Computed values

Task: estimate the HSE06 result for TiHfNbC3 (space group Imm2).
Answer: N(E) within ~0.2 eV of EF 0.211 states/eV per atom

Q: What does HSE06 give for Ni6Ge2Si (space group P-62m) (-2% biaxial strain in the (0001) plane)?
A: The N(E) within ~0.2 eV of EF is 0.206 states/eV per atom.

Task: estimate the HSE06 result for Mg3CuAg2 (space group P4/mmm) (on the lattice of Mg3AuAg2).
Answer: N(E) within ~0.2 eV of EF 0.280 states/eV per atom

Task: estimate the MS2 result for Zr6AuP2 (space group P-62m).
Answer: N(E) within ~0.2 eV of EF 0.720 states/eV per atom

Q: What does HSE06 give for Ta8MnMo (space group P-1)?
A: The N(E) within ~0.2 eV of EF is 0.706 states/eV per atom.

Q: What does PBEsol give for LaRhP (space group I4_1md)?
A: The N(E) within ~0.2 eV of EF is 0.556 states/eV per atom.

Task: estimate the r2SCAN+SOC result for TaWRe2P4 (space group Fmm2).
Answer: N(E) within ~0.2 eV of EF 0.442 states/eV per atom

Task: estimate the r²SCAN result for CaPtNiSi2 (space group I-4m2).
Answer: N(E) within ~0.2 eV of EF 0.541 states/eV per atom

Q: What does WC give for HfZrMoAu (space group P4mm)?
A: The N(E) within ~0.2 eV of EF is 0.769 states/eV per atom and the Fermi-surface average of vF is 4.131 10⁵ m/s.

Task: estimate the MS2 result for MgPt2Ga (space group P4/mmm).
Answer: N(E) within ~0.2 eV of EF 0.222 states/eV per atom

Q: What does r²SCAN give for delta-Ni2Al3?
A: The N(E) within ~0.2 eV of EF is 0.236 states/eV per atom.

Task: estimate the r2SCAN+rVV10 result for Pt3Rh (space group P-6m2).
Answer: N(E) within ~0.2 eV of EF 1.801 states/eV per atom and Fermi-surface average of vF 3.041 10⁵ m/s

Q: What does SCAN give for CdBiP (space group I2_12_12_1)?
A: The N(E) within ~0.2 eV of EF is 0.027 states/eV per atom.

Q: What does optB88-vdW give for Mg3ZnIn2 (space group P4/mmm)?
A: The N(E) within ~0.2 eV of EF is 0.397 states/eV per atom.

Task: estimate the LAK result for Cu3Au-type Mn3Ge (uniaxial [001] strain of +2.4%).
Answer: N(E) within ~0.2 eV of EF 0.949 states/eV per atom, Fermi-surface average of vF 3.828 10⁵ m/s, spin polarization near the Fermi level -61.61 % and largest atomic spin magnetic moment 3.927 μB
In experiments on unstrained Mn3Ge (Pm-3m), the ordered moment is 0.87 μB (powder, for Mn, saturation magnetisation per Mn).

Q: What does PBEsol give for CoGeSTe (space group Cm)?
A: The N(E) within ~0.2 eV of EF is 0.526 states/eV per atom.

Q: What does r²SCAN give for NiAg3 (space group P4/mmm)?
A: The N(E) within ~0.2 eV of EF is 0.571 states/eV per atom, the Fermi-surface average of vF is 4.897 10⁵ m/s, the intraband plasma frequency ωp (isotropic average) is 5.896 eV, the free-carrier plasma energy in the ab plane is 5.880 eV, the ωp ∥ c is 5.929 eV and the product of resistivity and electron mean free path, averaged over directions is 9.745 10⁻¹⁶ Ω m².

Task: estimate the HSEsol result for LiO8 (space group C2) (under biaxial strain of -1.6% in the (001) plane) (remark: doubtful: the k-mesh, or the interpolation on it, may be too coarse).
Answer: N(E) within ~0.2 eV of EF 0.187 states/eV per atom

Q: What does LDA give for YNiCuZn (space group R3m)?
A: The N(E) within ~0.2 eV of EF is 0.571 states/eV per atom and the Fermi-surface average of vF is 5.102 10⁵ m/s.

Q: What does PBEsol give for Ga2Al2N3P (space group P3m1) (under 5 GPa pressure)?
A: The N(E) within ~0.2 eV of EF is 0.080 states/eV per atom.

Q: What does HSE06 give for LiO (space group P42/mmc) (on the lattice of AgO)?
A: The N(E) within ~0.2 eV of EF is 0.673 states/eV per atom and the Fermi-surface average of vF is 3.271 10⁵ m/s.

Task: estimate the HSEsol+SOC result for BaCu2Sn2 (space group C2/m).
Answer: N(E) within ~0.2 eV of EF 0.347 states/eV per atom

Q: What does LDA give for TaGe (space group I4_1md)?
A: The N(E) within ~0.2 eV of EF is 0.854 states/eV per atom and the Fermi-surface average of vF is 2.348 10⁵ m/s.

Q: What does r²SCAN give for Zn2Si (space group Immm)?
A: The N(E) within ~0.2 eV of EF is 0.304 states/eV per atom, the intraband plasma frequency ωp (isotropic average) is 10.89 eV and the product of resistivity and electron mean free path, averaged over directions is 6.528 10⁻¹⁶ Ω m².

Task: estimate the PBEsol result for Y3LiAl2 (space group P4/mmm) (lattice fixed to that of Sc3LiAl2).
Answer: N(E) within ~0.2 eV of EF 0.476 states/eV per atom

Q: What does HSE06 give for CaCo2Ge2 (space group I4/mmm) (lattice fixed to that of BaCo2Ge2)?
A: The N(E) within ~0.2 eV of EF is 0.204 states/eV per atom.

Task: estimate the PBEsol result for Pd2Pt2Al (space group C2/m).
Answer: N(E) within ~0.2 eV of EF 0.810 states/eV per atom, Hill-averaged shear modulus GH 53.10 GPa, Young's modulus (Voigt–Reuss–Hill average) 147.6 GPa, Voigt-Reuss-Hill Poisson ratio ν_VRH 0.390, longitudinal acoustic velocity (polycrystalline average) 4.525 km/s and transverse elastic wave velocity in the polycrystal 1.921 km/s

Q: What does MS-PBEl give for PdNiSi2 (space group P4/mmm) (on the lattice of PdNiGa2)?
A: The N(E) within ~0.2 eV of EF is 0.372 states/eV per atom and the Fermi-surface average of vF is 6.729 10⁵ m/s.

Q: What does vdW-DF-cx give for PdPtSi2 (space group Pmn2_1)?
A: The N(E) within ~0.2 eV of EF is 0.270 states/eV per atom.

Q: What does rev-vdW-DF2 give for SiGe (space group Iba2)?
A: The N(E) within ~0.2 eV of EF is 0.162 states/eV per atom.

Q: What does revTPSS give for RuB2-type OsB2 (under 1.5 GPa pressure)?
A: The N(E) within ~0.2 eV of EF is 0.200 states/eV per atom.

Task: estimate the r²SCAN result for AlB3As4 (space group R3m) (at 10 GPa).
Answer: N(E) within ~0.2 eV of EF 0.050 states/eV per atom